Compound, Symmetry, Case, Method, Result, experiment
Li2CuCoO4, R-3m, -, "PBEsol, harmonic", "lowest optical phonon at Γ (negative if imaginary) by PBEsol 73 cm⁻¹; highest phonon at Γ without the LO shift by PBEsol 576 cm⁻¹; lowest phonon among the waves that double the cell (negative if imaginary) by PBEsol 49 cm⁻¹; most imaginary phonon (negative, or 0 if there is none) by PBEsol 0 cm⁻¹; top of the phonon spectrum by PBEsol 577 cm⁻¹; mean phonon frequency by PBEsol 368 cm⁻¹", -
NaOH, R3m, -, r2SCAN meta-GGA, volume 11.4 Å³ per atom, NaOH (P21/m): volume 10.98 Å³/atom (diffraction)
Sn2Pd3Mg3Ge, Imm2, -, r2SCAN meta-GGA, density 6.47 g/cm³; energy above competing phases 52 meV/atom; cohesive energy 3.60 eV/atom; states at Fermi level 0.41 per eV per atom, -
Hf2SbTe, P-6m2, -, linear response in PBEsol, electron-phonon coupling λ 0.48, -
half-Heusler BiMgLi, F-43m, -, HSE06 hybrid DFT, calculated least direct gap 1.09 eV; density 5.15 g/cm³; energy above competing phases -73 meV/atom, band gap 0.4 eV (antifluorite type)
CdKF3, R-3c, temperature: 300, "PET-OMAD, anharmonic (SCPH), static frequency at 300 K (on a structure that the potential relaxed and DFT didn't)", static frequency of the lowest optical mode at Γ at 300 K by SCPH in a learned potential 29 cm⁻¹, -
BeLiBr3, P42/mnm, -, r2SCAN+rVV10, "lowest optical vibration 31 cm⁻¹; highest vibration at Γ, with the longitudinal shift 547 cm⁻¹; total width of the hyperbolic ranges 131 cm⁻¹; lowest polar vibration 34 cm⁻¹", -
CaS2, I4/mcm, -, r2SCAN+D3, net moment 0.00 μB per atom, -